LDA predicts that PbHfSi2O8 [Imm2] has an orientationally averaged effective hole mass (harmonic average) of 1.690 mₑ.
PET-OMat-S (machine-learned potential) gives hexagonal CdTe [No. 186] a volume per atom of 36.4 Å³/atom. Measurements on CdTe (F-43m) find a volume of 34.01 Å³/atom (diffraction).
PET-OMat-S+D3(BJ) (machine-learned potential) gives WMoS2Se2 [P-6m2] a lowest zone-centre optic mode frequency (negative when imaginary) of 27.53 cm^-1.
PBEsol gives MgCdS2 [No. 160] a length of lattice vector a of 4.065 angstrom, a cell parameter along the c axis of 19.82 angstrom, a mass per unit volume of 3.527 g cm⁻³, a mean nearest-neighbour distance of 2.465 angstrom, a shortest Mg nearest-neighbour distance of 2.443 angstrom and a d_max from Mg to its first coordination shell of 2.461 angstrom.
r²SCAN gives RhAg4 [No. 87] a DOS within ~0.4 eV of EF of 0.480 states/eV per atom.
WC predicts that PdNiGe [No. 129] has a theoretical band gap of 0.00 eV.
SevenNet-0 (machine-learned potential) predicts that Al3GaH12 [No. 166] has a volume per atom of 11.8 Å³/atom.
SevenNet-l3i5 (machine-learned potential) predicts that InSbTeSe [No. 46] has a formation enthalpy of -0.14 eV/atom.